| formula | symmetry | case | method | calculated band gap [eV] | lab value |
|---|---|---|---|---|---|
| Sr2Ru4Si2AsP | Amm2 | - | AM05 | 0.00 | - |
| monoclinic ordered PbSnS₁.₅Te₀.₅ | Cm, #8 | - | HISS | 0.77 | - |
| W | Im-3m | +1% uniaxial strain along [111] | HSE | 0.00 | unstrained W (Im-3m): band gap 0 eV (a metal, no gap) |
| orthorhombic Mg₃SSe₂ | Immm, #71 | +2% (001) biaxial strain | DD-RSH-CAM | 3.04 | - |